First-principles data

Formula & Space group & System & Theory & Remark & Result & lab value \\
\hline
t-tellurium & - & (0001)-plane biaxial strain: +1% & r2SCAN meta-GGA & - & energy relative to the unstrained cell 0.220 meV/atom; mean in-plane stress, positive in tension 0.152 GPa & - \\
HfWN$_2$ & P$\bar{6}$, no. 174 & (0001)-plane biaxial strain: -2.25% & PET-OMat-S (machine-learned potential) & - & volume 11.3 Å³/atom & - \\
WMoSSe3 & P3m1 & +2% biaxial strain in the (0001) plane, other dimensions held & PBE+D3(BJ) & - & energy relative to the unstrained cell 11.00 meV/atom; mean in-plane stress, positive in tension 4.558 GPa & - \\
SbBiSeTe$_2$ & - & sheet & r2SCAN meta-GGA & doubtful & ionization energy 5.39 eV & - \\
Hf$_2$ZrTiO$_8$ & I$\bar{4}$, no. 82 & - & r2SCAN meta-GGA & doubtful: it includes the strain energy of another functional's geometry & formation energy -3.71 eV/atom & - \\
Sc$_3$In$_2$AlN$_6$ & P3m1, no. 156 & (0001)-plane biaxial strain: +1.5% & GGA-PBEsol & - & lattice constant a 3.211 Å; lattice constant c 15.37 Å; density 5.757 g/cm³; mean distance to the nearest neighbour 2.235 Å; shortest distance from N to its first shell of neighbours 2.146 Å; longest distance from N to its first shell of neighbours 2.336 Å & - \\
ScInN$_2$ & P$\bar{3}$m1, no. 164 & - & GGA-PBEsol & - & hole mass (harmonic mean over directions) 0.404 m_e; energy relative to the P3m1 order -9.779 meV/atom & - \\
TiPt$_4$Te$_6$Se$_4$ & P3m1, no. 156 & (0001)-plane biaxial strain: -1.2% & DFT-LDA & - & density of states within about 0.4 eV of the Fermi level 0.399 states/eV per atom & - \\
In$_6$AlAs$_4$Sb$_3$ & Imm2, no. 44 & (001)-plane biaxial strain: +1% & PBE+D3(BJ) & - & computed band gap 0.00 eV & - \\
β-lithium alanate & - & uniaxial strain ε = -1% along [001] & GGA-PBEsol & - & lattice constant a 4.513 Å; lattice constant c 9.838 Å; density 1.258 g/cm³; mean distance to the nearest neighbour 1.714 Å; shortest distance from Li to its first shell of neighbours 2.019 Å; longest distance from Li to its first shell of neighbours 2.097 Å & unstrained LiAlH4 (monoclinic, P21/c): density 0.917 g/cm³ \\
NaCl-type stannous selenide & - & (110)-plane biaxial strain: +2.4% & rSCAN & - & volume 28.0 Å³/atom & unstrained SnSe (Fm-3m): volume 27.27 Å³/atom (diffraction) \\
SnSi9 & I-4m2 & -1% uniaxial strain along [001] & GFN1-xTB (tight binding) & - & computed band gap 0.35 eV & - \\
Ti$_4$AlN$_3$ & P6$_3$/mmc, no. 194 & (0001)-plane biaxial strain: +0.8% & GGA-PBEsol & - & energy relative to the unstrained cell 1.943 meV/atom; mean in-plane stress, positive in tension 3.719 GPa & - \\
Pt3S2Se4 & C2/m & - & PBE+D3(BJ) & - & volume 19.1 Å³/atom & - \\
TaMoS$_4$ & - & sheet, under an in-plane biaxial strain of -1.6% & PET-OMAD-S (machine-learned potential) & - & energy relative to the unstrained cell 6.830 meV/atom; mean in-plane stress, positive in tension -2.316 N/m & - \\
tetramanganese nitride & P$\bar{4}$3m, no. 215 & - & PET-OMat-S (machine-learned potential) & - & volume 11.2 Å³/atom & Mn4N (Pm-3m): volume 11.57 Å³/atom (diffraction) \\
WMoTe$_4$ & P$\bar{6}$m2, no. 187 & (0001)-plane biaxial strain: +1.5% & rev-vdW-DF2 & - & lowest optical phonon at the zone centre (negative if imaginary) 24.29 cm⁻¹ & - \\
Pb$_3$ZrHf$_2$O$_9$ & P$\bar{3}$m1, no. 164 & - & PBE0 & - & computed smallest direct gap 4.429 eV & - \\
ScSi$_2$TaO$_8$ & I$\bar{4}$m2, no. 119 & uniaxial strain ε = +2% along [001] & GGA-PBE & - & lattice constant a 6.515 Å; lattice constant c 6.091 Å; density 5.268 g/cm³; mean distance to the nearest neighbour 1.724 Å; shortest distance from Si to its first shell of neighbours 1.653 Å; longest distance from Si to its first shell of neighbours 1.654 Å & - \\
manganous sulfide & Fm$\bar{3}$m, no. 225 & - & GGA-PBEsol & - & density of states within about 0.2 eV of the Fermi level 0.713 states/eV per atom; mean Fermi velocity 5.903 10⁵ m/s; spin polarisation near the Fermi level -26.58 %; largest spin moment on one atom 3.481 μB & MnS (α, Fm-3m): ordered moment 5 μB (for Mn, 4.2 K) \\
rock-salt MgS & Fm-3m & -1% uniaxial strain along [001] & GGA-PBEsol & - & energy relative to the unstrained cell 0.776 meV/atom; uniaxial stress, positive in tension -1.444 GPa & - \\
MgZnSe$_2$ & Cmmm, no. 65 & - & GGA-PBE & - & bulk modulus 46 GPa & - \\
RuCoAl$_2$ & P4/mmm, no. 123 & +4.5% shear deformation between [110] and [001] & MACE-MPA-0 (machine-learned potential) & - & lowest optical phonon at the zone centre (negative if imaginary) 164.8 cm⁻¹ & - \\
Mo$_4$SSe$_7$ & P3m1, no. 156 & (0001)-plane biaxial strain: -2% & r²SCAN+D3(BJ) & - & mean electron effective mass 0.57 m_e & - \\
Li$_2$H$_2$OSe & Pm, no. 6 & - & PBE+D3(BJ) & - & formation energy -1.03 eV/atom & - \\
Ta2ZrC3 & P-3m1 & - & GGA-PBE & - & density 11.53 g/cm³; mean distance to the nearest neighbour 2.258 Å; lattice constant a 3.213 Å; lattice constant c 7.881 Å; mean distance from the Ta site to its 6 nearest neighbours 2.248 Å & - \\
Nb2TiN3 & P2/m & on the lattice of Hf2TiN3 & DFT-LDA & - & density of states within about 0.4 eV of the Fermi level 0.523 states/eV per atom & - \\
BaSr$_2$Ti$_3$O$_9$ & P$\bar{3}$m1, no. 164 & (0001)-plane biaxial strain: +2.25% & SevenNet-l3i5 (machine-learned potential) & - & volume 13.0 Å³/atom & - \\
HfZrTa$_2$Te$_8$ & P2/m, no. 10 & uniaxial strain ε = +1.2% along [010] & DFT-LDA & - & density of states within about 0.4 eV of the Fermi level 0.482 states/eV per atom & - \\
Mg$_2$MnO$_4$ & Pbam, no. 55 & - & PBE+U & - & net magnetic moment 0.43 μB/atom & - \\
dipotassium hexafluorotitanate & P$\bar{3}$m1, no. 164 & - & r2SCAN meta-GGA & without LO-TO splitting & highest zone-center phonon frequency 605 cm-1 & highest zone-centre phonon 614 cm⁻¹ (trigonal, powder, Raman and INS) \\
Ti$_4$S$_3$Se$_3$Te$_2$ & Pm, no. 6 & - & PBE+D3(BJ) & - & volume 21.3 Å³/atom & - \\